DFT results

Formula & Symmetry & System & Theory & Result & measured \\
\hline
C14H8Fe2N6O4S4 & P-1, No. 2 & under 4 GPa & HSE06+D3 & unit cell dimension a 7.436 Å; b 8.033 Å; cell length c 8.201 Å; calculated density 2.279 g/cm^3; avg. NN distance r_NN 1.256 Å; shortest Fe nearest-neighbour distance 1.736 Å & C14H8Fe2N6O4S4 (P-1): a = 7.395, b = 8.274, c = 9.153 Å (single crystal, 273 K, single-crystal X-ray diffraction, on the paper's own axes) \\
PbHgS2 & R-3m, No. 166 & under 1.5 GPa & DFT (r2SCAN) & unit cell dimension a 4.064 Å; cell length c 19.48 Å; calculated density 8.440 g/cm^3; avg. NN distance r_NN 2.818 Å; mean bond length between the Hg site and its 6 nearest neighbours 2.781 Å & - \\